DFT results

Compound	Space group	Case	measured	Method	Remark	Result
BaSrHfGeO6	F-43m	-	-	PBE	-	CBM effective mass 0.45 m_0
Li2HfTeO6	R3	-	band gap 3.98 eV (powder)	GW (G0W0 from PBE)	-	computed E_gap 5.6 eV
MnZrPTe2	-	two-dimensional crystal	-	PBEsol	-	magnetic moment 0.3 μB/atom
monoclinic caesium dihydrogen phosphate	P2_1/m	uniaxially strained by -3% along [001]	-	r²SCAN+D3(BJ)	-	computed E_gap 6.0 eV
HfSi2N4	R3m	-	-	MACE-MPA-0 (machine-learned potential)	-	volume per atom 10 Å³/atom
ordered MoS0.5Se1.5	P-3m1	P-3m1-ordered, unlike-pair fraction 5%	-	LDA	doubtful: it includes the strain energy of another functional's geometry	energy relative to the ordered P-6m2 structure -1.393 meV atom⁻¹
AlB2-type yttrium diboride	-	uniaxially strained by -2% along [11-20]	-	PBEsol	without LO-TO splitting	highest optical phonon frequency at Γ 659 cm⁻¹
VSeO4	P21/c	spins alternating (010) planes	-	PBEsol	-	maximum site-projected spin moment 0.637 μB; energy relative to the ferromagnetically initialized configuration 1.08 meV per V atom
AgInSTe	I2_12_12_1	-	-	PBEsol	-	volume per atom 28 Å³/atom
Ta4VN5	P-6m2	-1.6% equibiaxial strain in (0001)	-	MACE-MPA-0 (machine-learned potential)	-	total energy per atom referenced to zero strain 12.11 meV atom⁻¹; mean in-plane stress σ_∥ (positive = tensile) -11.69 GPa
ordered CaZr0.5Ti0.5O3	Pmm2	-	-	PBE	-	ε(0) 25
SnTa2CGe2	P3m1	-	-	LDA	doubtful: it includes the strain energy of another functional's geometry	formation enthalpy 0.4 eV atom⁻¹